Computed values

r²SCAN run on LuMn6Ge6 (P6/mmm) finished: crystal density = 8.37 g/cm³, decomposition energy (negative if stable) = 2 meV/atom, cohesive energy per atom = 3.90 eV per atom, D(EF) = 0.24 per eV per atom
PBE run on ThSnF6 (P3), compare: mixture finished: volume per atom (PBE) = 17.66 Å³ per atom, energy of formation calculated with the PBE functional = -3.389 eV per atom
r²SCAN run on OsLaC2 (Cc) finished: crystal density = 9.72 g/cm³, decomposition energy (negative if stable) = 132 meV/atom, cohesive energy per atom = 6.97 eV per atom, D(EF) = 0.28 per eV per atom
r²SCAN+U run on ordered W0.5Mo0.5F3 (P4/mmm) finished: crystal density = 4.67 g/cm³, decomposition energy (negative if stable) = 13 meV/atom
r²SCAN+U+rVV10 run on WFeO4Br (Imm2) finished: total magnetic moment per atom = 0.0 μ_B/atom
PBE run on Al3Ni2Sc3 (Cmcm) finished: total magnetic moment per atom = 0.0 μ_B/atom
r²SCAN+U run on OsFeF6 (P-1) finished: total magnetic moment per atom = 0.0 μ_B/atom
r²SCAN+U run on CoGdSrO4 (I4mm) finished: mean atomic volume = 12 Å³ per atom
G0W0@HSE06 run on chromium(III) vanadate (Cc), start: HSE06 finished: bandgap from single-shot GW on top of HSE06 = 2.00 eV, smallest same-spin direct gap from G0W0 on top of HSE06 = 2.19 eV, CBM spin splitting ΔE_CBM (G₀W₀/HSE06) = 0.09 eV, valence band edge spin splitting (HSE06+G0W0) = 1.17 eV [experimental value: CrVO4 (Cmcm): optical gap 2.62 eV (from a Tauc plot for direct transitions, at room temperature, by optical absorption, on a pressed polycrystalline pellet)]
HSE06 run on RePbO4Cl (Pmn2_1) finished: calculated bandgap energy = 4.4 eV
r²SCAN run on ReMnLi2O6 (R3) finished: crystal density = 5.84 g/cm³, cohesive energy per atom = 5.09 eV per atom
r²SCAN run on fergusonite gadolinium orthoniobate finished: total magnetic moment per atom = 0.0 μ_B/atom
r²SCAN run on IrAu2MgO4 (P2/m) finished: E_f = -1.1 eV per atom
r²SCAN+U, with Eu²⁺ and U = 5 eV run on EuIF (Pnma) finished: energy position of the first unoccupied 4f state from r²SCAN+U = 11.6 eV, r2SCAN+U energy of the highest occupied 4f state = 1.0 eV
r²SCAN run on Li3Fe6Ge4 (P6/mmm) finished: largest local moment = 2.44 μB, magnetisation μ0M = 0.00 T, magnitude of the spin polarisation of the Fermi-level density of states = 0.0 %, energy advantage of parallel spin alignment over the best alternative arrangement = -77.3 meV per magnetic atom
r²SCAN run on Cu3Mn2CaP3 (Amm2) finished: maximal altermagnetic spin-splitting energy = 0.69 eV, mean altermagnetic band splitting = 0.118 eV, altermagnetic (AM) stabilisation energy ΔE = min(E_non-AM) − min(EAM) = 33.0 meV per magnetic atom
G0W0@r²SCAN run on Li2SiAs2 (Fdd2), start: r²SCAN finished: lowest direct r2SCAN+G0W0 bandgap = 2.59 eV, ΔEg (direct minus fundamental, G0W0 from r²SCAN) = 0.10 eV
r²SCAN run on ZnTi3Sb2 (P-4m2) finished: shear modulus = 45 GPa, E = 120 GPa
r²SCAN+rVV10 run on ordered Cs0.5Li0.5VCl3 (P-6m2) finished: mean atomic volume = 28 Å³ per atom
LAK run on calcium magnesium silicide (Pnma) finished: total magnetic moment per atom = 0.0 μ_B/atom
RPBE against the same mixture run on IrLaAs (I4_1md), compare: mixture finished: ΔE_RPBE vs. competing-phase mixture = 35 meV/atom
PBE run on RhRbS2 (R-3m) finished: total magnetic moment per atom = 0.0 μ_B/atom
r²SCAN run on Zn4Mn4CaGe4 (Imm2) finished: mean atomic volume = 16 Å³ per atom
r²SCAN run on HgLa3N (Imma) finished: B0 = 69 GPa
r²SCAN run on BiGdRa2O6 (P4/mmm) (remark: the magnetic order is undecided) finished: total magnetic moment per atom = 0.7 μ_B/atom
r²SCAN run on Na3CoF6 (P21/c) finished: splitting (bipolar) = 0.00 eV
LAK run on Rb2P3 (Fmmm) finished: crystal density = 2.74 g/cm³, decomposition energy (negative if stable) = -56 meV/atom
r²SCAN0 run on barium chlorofluoride (P6_3/mmc) finished: total magnetic moment per atom = 0.0 μ_B/atom
an optimally tuned hybrid (PBE-based) run on CdTa2O6 (P-31m) finished: optimally tuned short-range exact-exchange fraction = 23.8 %, Wannier function spread (tuning orbital) = 1.09 Å²
r²SCAN0 run on CrVO4-type gallium(III) phosphate finished: calculated direct band gap = 7.07 eV, crystal density = 4.51 g/cm³, decomposition energy (negative if stable) = 35 meV/atom [experimental value: GaPO4 (P3121): band gap 7.1 eV; GaPO4 (α-quartz homeotype, P3121): density 3.57 g/cm³ (single crystal, 298 K)]
r²SCAN+rVV10 run on Sr3CTe (Pm-3m) finished: crystal density = 4.39 g/cm³, cohesive energy per atom = 3.75 eV per atom, D(EF) = 0.19 per eV per atom
HSE06 run on Na2Yb2Bi2F (I4/mmm) finished: calculated bandgap energy = 0.0 eV